With PBEsol, we obtain for wurtzite MgO in P63mc a formation energy from the elements of -2.71 eV/atom. In experiments on MgO (Fm-3m), the formation enthalpy is -601.6 kJ/mol, or -3.118 eV/atom (298 K, microcrystal). Calculations on monoclinic ordered Ge1.5Si1.5N4 in Pm with PBEsol yield a formation energy from the elements of -0.67 eV/atom. With r2SCAN, we obtain for Pb2ZrHfO6 in Pmm2 (remark: doubtful: it includes the strain energy of another functional's geometry) a formation energy from the elements of -2.83 eV/atom. With revTPSS, we obtain for K2TaNbS6 in Fm-3m (remark: doubtful: it includes the strain energy of another functional's geometry) a formation energy from the elements of -0.97 eV/atom. Calculations on orthorhombic Pb2ZrRuO6 in Amm2 with PBEsol yield a formation energy from the elements of -1.73 eV/atom. Calculations on trigonal ordered WSe0.5Te1.5 in P3m1 with PET-OMat-S (machine-learned potential) (remark: doubtful: it includes the strain energy of another functional's geometry) yield a formation energy from the elements of -0.17 eV/atom. Calculations on vacancy-ordered double perovskite Rb2TiCl6 in Fm-3m with SevenNet-0 (machine-learned potential) yield a formation energy from the elements of -1.90 eV/atom. When it is measured, the formation enthalpy is -1778 kJ/mol (powder, 298.15 K, National Bureau of Standards evaluation of solution calorimetry and decomposition pressures). With PBE, we obtain for WMo2VSe8 in P-6m2 (remark: doubtful: it includes the strain energy of another functional's geometry) a formation energy from the elements of -0.61 eV/atom. Calculations on TaWAl10 in P312 with PBEsol yield a formation energy from the elements of -0.17 eV/atom. Calculations on tetragonal VZr2N3 in I4/mmm with PBE yield a formation energy from the elements of -1.44 eV/atom. Calculations on Ti2Pd3AlCl2 in I-4m2 with PBE+D3(BJ) yield a formation energy from the elements of -0.70 eV/atom. Calculations on orthorhombic GdCu6Al6 in Immm with PBE+U yield a formation energy from the elements of -0.35 eV/atom. Calculations on hexagonal Ni2Mo in P63/mmc with PET-OMat-S (machine-learned potential) yield a formation energy from the elements of -0.02 eV/atom. Calculations on orthorhombic TiNb2Si6 in C222 with LDA yield a formation energy from the elements of -0.65 eV/atom. Calculations on monoclinic HfSi3O8 in C2 with PBEsol yield a formation energy from the elements of -2.85 eV/atom. Calculations on monoclinic KV2MoO8 in C2/m with PBE+U yield a formation energy from the elements of -2.28 eV/atom. With LDA, we obtain for cubic KMnF3 (remark: not the ground state) a formation energy from the elements of -2.76 eV/atom. With PBEsol, we obtain for trigonal ordered Mg0.25Cd0.5Zn0.25O in P3m1 a formation energy from the elements of -1.51 eV/atom. With r2SCAN, we obtain for cubic CaMgGe in F-43m a formation energy from the elements of -0.58 eV/atom. With PBE+U, we obtain for rhombohedral Mg3Mn3B4O12 in R3 a formation energy from the elements of -2.70 eV/atom. With PET-OMAD-S (machine-learned potential), we obtain for a sheet of TaWS4 a formation energy from the elements of -1.02 eV/atom. Calculations on cubic Cs2GeF6 in Fm-3m with LAK (remark: doubtful: it includes the strain energy of another functional's geometry) yield a formation energy from the elements of -3.08 eV/atom. Calculations on orthorhombic MgZn2Se3 in Immm with PET-OMAD-S (machine-learned potential) yield a formation energy from the elements of -0.68 eV/atom. Calculations on CaZnO2 in R-3m (R-3m order with 38% unlike pairs) with LDA (remark: doubtful: it includes the strain energy of another functional's geometry) yield a formation energy from the elements of -2.35 eV/atom. With r2SCAN, we obtain for Mn6GaSn in P-6m2 (remark: doubtful: it includes the strain energy of another functional's geometry) a formation energy from the elements of 0.20 eV/atom. Calculations on hexagonal GaAl2N3 in P63mc with LDA yield a formation energy from the elements of -1.43 eV/atom. With PBE, we obtain for hexagonal CaMn2Al9 in P6/mmm a formation energy from the elements of -0.21 eV/atom. Calculations on hexagonal CuMgO2 in P-6m2 with MACE-MPA-0 (machine-learned potential) yield a formation energy from the elements of -1.68 eV/atom. With PBEsol, we obtain for Ce3Tl in Pm-3m a formation energy from the elements of -0.09 eV/atom. With rev-vdW-DF2, we obtain for tetragonal BaBiS2F in P4/nmm a formation energy from the elements of -1.92 eV/atom. With PBEsol, we obtain for Sc3InN4 in R-3m a formation energy from the elements of -1.51 eV/atom. Calculations on HfZr2TiO8 in C222 with PBEsol yield a formation energy from the elements of -3.44 eV/atom.